First-principles data

We ran DFT-PBE on hexagonal Sc2WB6 (scandium tungsten boride) (space group P6/mmm) and found that its formation energy per atom is -0.8 eV per atom. We ran hybrid DFT (HSE06) on triclinic Rb2SbBrCl4 (space group P1) and found that its calculated smallest direct gap is 4.23 eV. When hexagonal Hf-Al compound HfAl2 (space group P6/mmm) is calculated with DFT (r2SCAN), the mean atomic volume is 17 A^3/atom. We ran DFT (r2SCAN) on tetragonal Gd2NiIr3Si4 (gadolinium nickel iridium silicide) (space group P-4m2) and found that its B_0 is 172 GPa. When orthorhombic Mn-Zn compound MnZn3 (space group C222) is calculated with DFT-PBE, the largest atomic magnetic moment is 3.49 μ_B, the magnetization is 0.00 T, the spin polarization ratio at the Fermi energy (absolute value) is 0.0 % and the magnetic energy difference ΔE = E_other − E_FM (lowest-energy other order) is -33 meV per magnetic atom. Measurements on MnZn3 (α) find an ordered moment of 2.5 μB (for Mn, neutron diffraction). When monoclinic SbAs3Se6 (space group Cm) is calculated with r2SCAN+rVV10, the formation energy per atom is -0.1 eV per atom. When cubic Co-Pt compound CoPt3 (space group Pm-3m) is calculated with DFT (r2SCAN), the largest atomic magnetic moment is 2.30 μ_B, the magnetization is 0.62 T, the spin polarization ratio at the Fermi energy (absolute value) is 8 % and the magnetic energy difference ΔE = E_other − E_FM (lowest-energy other order) is 50 meV per magnetic atom. Experimentally, it has an ordered moment of 1.64 μB (Cu3Au type, for Co, atomically ordered) and a saturation magnetisation of 0.377 T. We ran DFT (r2SCAN) on rhombohedral SnP2S6 (space group R3) and found that its total magnetic moment per atom is 0.0 Bohr magnetons per atom. When RbMoN2 (space group R-3m) is calculated with DFT-PBE, the mean atomic volume is 14 A^3/atom. We ran DFT-PBE on double perovskite NaLa2OsO6 and found that its calculated smallest direct gap is 0.84 eV. We ran r2SCAN+D4 on β-GaO(OH) and found that its total magnetic moment per atom is 0.0 Bohr magnetons per atom. When orthorhombic Ta-Nb-W-Au compound Ta6Nb4W2Au3 (space group Cmmm) is calculated with DFT (r2SCAN), the total magnetic moment per atom is 0.0 Bohr magnetons per atom. We ran DFT (r2SCAN) on rhombohedral NaOCN (space group R3m) and found that its clamped-ion dielectric permittivity ε(∞) is 2.14, its frequency of the lowest-lying optic mode at the zone centre is 123 cm^-1 and its highest Γ-point phonon frequency including LO–TO splitting is 2342 cm^-1. We ran optB86b-vdW on monoclinic KSbSe2 (space group C2/c) and found that its formation energy per atom is -0.7 eV per atom. When tetragonal AgBS2 (space group I-42d) is calculated with HSE06, on the structure from HSEsol, of the electrons alone, at long wavelengths, the n (HSE06) is 2.571 and the Δn (HSE06) is 0.111. We ran r2SCAN+rVV10 on orthorhombic TlBiXeO2 (space group Cmcm) and found that its mean atomic volume is 28 A^3/atom. We ran DFT (r2SCAN) on orthorhombic TiMn2Pt3Sb3 (titanium manganese platinum antimonide) (space group Imm2) and found that its total magnetic moment per atom is 1.0 Bohr magnetons per atom. We ran r2SCAN+U on orthorhombic KMnOF3 (space group Pmmm) and found that its largest atomic magnetic moment is 2.25 μ_B, its magnetization is 0.00 T and its magnetic energy difference ΔE = E_other − E_FM (lowest-energy other order) is -89 meV per magnetic atom. We ran r2SCAN+U on monoclinic Fe3Br5F2 (space group P2/m) and found that its calculated density is 4.01 g/cm^3 and its signed distance to the hull of all other phases (positive above) is 31 meV/atom. We ran DFT (r2SCAN) on HfGeSe (space group P4/nmm) and found that its shear modulus G is 78 GPa and its modulus of elasticity in tension is 191 GPa. When rhombohedral RbTaSe3 (rubidium tantalum selenide) (space group R3m) is calculated with r2SCAN+rVV10, the formation energy per atom is -1.1 eV per atom. We ran DFT (r2SCAN) on triclinic KNiRuO4 (potassium nickel ruthenium oxide) (space group P-1) (transition: Curie) and found that its energy cost of spin disorder is 53 meV per spin, its local magnetic moment size in the magnetically disordered state relative to the ordered state is 104 % and its pressure change on spin disordering is 0.5 GPa. We ran DFT (r2SCAN) on orthorhombic MnCo2C (manganese cobalt carbide) (space group Cmcm) and found that its largest atomic magnetic moment is 3.90 μ_B, its magnetization is 0.00 T, its spin polarization ratio at the Fermi energy (absolute value) is 0.0 % and its magnetic energy difference ΔE = E_other − E_FM (lowest-energy other order) is -25 meV per magnetic atom. We ran r2SCAN+U on monoclinic Li3Fe2P3O8 (space group Pm) and found that its total magnetic moment per atom is 0.0 Bohr magnetons per atom. When orthorhombic Ca2GeO4 (space group Pnma) is calculated with DFT (r2SCAN), the mean atomic volume is 14 A^3/atom. In the lab, it shows a volume of 14.46 Å³/atom (295 K, diffraction). When LaBiO3 (space group R3c) is calculated with hybrid DFT (HSE06), the calculated smallest direct gap is 4.63 eV, the calculated SOC-corrected band gap is 4.20 eV, the calculated density is 7.36 g/cm^3 and the signed distance to the hull of all other phases (positive above) is 89 meV/atom. When rhombohedral Ca2Lu2O5 (calcium lutetium oxide) (space group R3m) is calculated with hybrid DFT (HSE06), the calculated energy gap is 4.4 eV. We ran r2SCAN+rVV10 on monoclinic BiAuSe2 (bismuth gold selenide) (space group C2/m) (non-spin-polarized) and found that its formation energy per atom is -0.1 eV per atom. When monoclinic AgAuF6 (silver gold fluoride) (space group P21/c) is calculated with r2SCAN+rVV10, the mean atomic volume is 15 A^3/atom. When K2Mo2Br5Cl3 (space group C2) is calculated with DFT (r2SCAN), the calculated density is 3.54 g/cm^3, the signed distance to the hull of all other phases (positive above) is 20 meV/atom and the cohesive energy is 3.28 eV per atom. We ran DFT (r2SCAN) on orthorhombic BaP2N4 (space group Imm2) and found that its shear modulus G is 96.9 GPa and its modulus of elasticity in tension is 236 GPa. We ran r2SCAN+U+rVV10 on monoclinic K3Fe2Cl9 (potassium iron chloride) (space group C2) and found that its mean atomic volume is 24 A^3/atom.